Simulation summary

DFT (r2SCAN) run on D022 vanadium trialuminide, (101) facet finished: surface energy σ = 2.03 J m⁻²
DFT (r2SCAN) run on calcium vanadium oxide CaV4O6 in Cmcm finished: B_0 = 177 GPa
DFT (r2SCAN) run on intermetallic YThZn17 in R3m finished: crystallographic density D_x = 7.97 g/cm^3, energy above the convex hull of competing phases = 2 meV/atom, E_coh per atom = 2.12 eV per atom, electronic DOS g(E_F) = 0.19 per eV per atom
DFT (r2SCAN) run on magnesium mercury cadmium sulfide Mg2HgCdS4 in I-42m, (001) facet finished: surface energy σ = 0.71 J m⁻²
r2SCAN+rVV10 run on erbium orthovanadate in I4_1/a finished: mean atomic volume = 11.4 Å^3/atom [observed: ErVO4 (I41/amd): volume = 13.17 Å³/atom (diffraction)]
TDDFT on the F centre (PBE0, in an embedded cluster) run on antifluorite potassium oxide in Fm-3m finished: average TD-DFT excitation energy of the F-center absorption band = 2.61 eV, TDDFT transition energy of the lowest F-center sub-band = 2.61 eV, splitting of the F-center band components at the TD-DFT level = 0.00 eV
DFT (r2SCAN) run on Sr4SiN4 in P-1 finished: shear modulus of elasticity = 33 GPa, Young's modulus E = 87 GPa
the study of doping limits (r2SCAN, against HSE06's band edges) run on Al2GeS in I-42d finished: E_C − E_F at the n-type doping limit = 0.075 eV, lowest Fermi level attainable by p-type doping, referenced to the VBM = 0.33 eV
DFT (r2SCAN) run on barium arsenide BaAs2 in Pc finished: ΔH_f = -0.98 eV per atom
HSE06, as a correction to r2SCAN+rVV10 run on MgZn3Te4 in I-42m, (110) surface finished: HSE06 ionisation potential (IP) = 5.83 eV, EA (HSE06, most stable surface) = 3.38 eV
r2SCAN+rVV10 run on intermetallic SrMg5 in P6/mmm, NM calculation finished: ΔH_f = -0.05 eV per atom
DFT (r2SCAN) run on intermetallic Li2AgGa2 in R-3m finished: ΔH_f = -0.26 eV per atom
r2SCAN+rVV10 run on silver bismuth sulfide in Pnma finished: shear modulus of elasticity = 9 GPa, Young's modulus E = 26 GPa
the study of a defect (r2SCAN, along one configuration coordinate) run on zinc indium tin phosphide ZnIn2SnP4 in I-42m, substitutional B impurity at the P site (B_P) finished: full width at half-maximum (FWHM) of the defect-related PL band at 300 K = 0.25 eV, Huang–Rhys parameter S of the defect center = 6.1
DFT (r2SCAN) run on Sc2HfN3 in P-3m1 finished: shear modulus of elasticity = 181 GPa, Young's modulus E = 431 GPa
r2SCAN+rVV10 run on gold thallium antimonide Au2TlSb2 in C2/m, (20-1) facet, slab: large finished: adsorption energy of S from the exchange-correlation functional chosen for this run = -0.25 eV
DFT (r2SCAN) run on Nb5Mo in P4/mmm, dilute Cu solute finished: enthalpy of dissolution per Cu atom = 0.33 eV, enthalpy of solution of Cu at saturation = 0.36 eV, Cu-induced volume change per dopant atom = -2.5 Å³, solution enthalpy difference (at saturation minus from the element) = 0.03 eV
r2SCAN+rVV10 run on AgBiW2O8 in C2/m, (010) surface finished: ionization potential (semilocal DFT) = 5.72 eV, electron affinity χ from a semilocal functional = 2.81 eV
r2SCAN+rVV10 run on calcium tin telluride CaSn4Te5 in I4/mmm finished: mean atomic volume = 31.9 Å^3/atom
DFT (r2SCAN) run on intermetallic TcFe5Ga4 in Pmmm finished: maximum local magnetic moment = 2.86 μ_B, saturation magnetization = 0.00 T, abs((N_↑ − N_↓)/(N_↑ + N_↓)) at E_F = 0.00 %, energy advantage of parallel spin alignment over the best alternative arrangement = -105 meV per magnetic atom
r2SCAN+rVV10 run on Ba3Sb2O in Cmcm finished: net magnetization = 0.00 μB per atom
DFT (r2SCAN) run on zirconium copper germanide Zr4CuGe in I422 finished: B_0 = 117 GPa
r2SCAN+rVV10 run on Ca4FeNi2C5 in C2/m finished: ΔH_f = -0.21 eV per atom
DFT (r2SCAN) run on trinickel boride in Pnma, interstitial Zn (Zn_i) (remark: with one B atom pushed out of its site, with the framework broken) finished: Zn–host binding energy for a single guest atom = -2.31 eV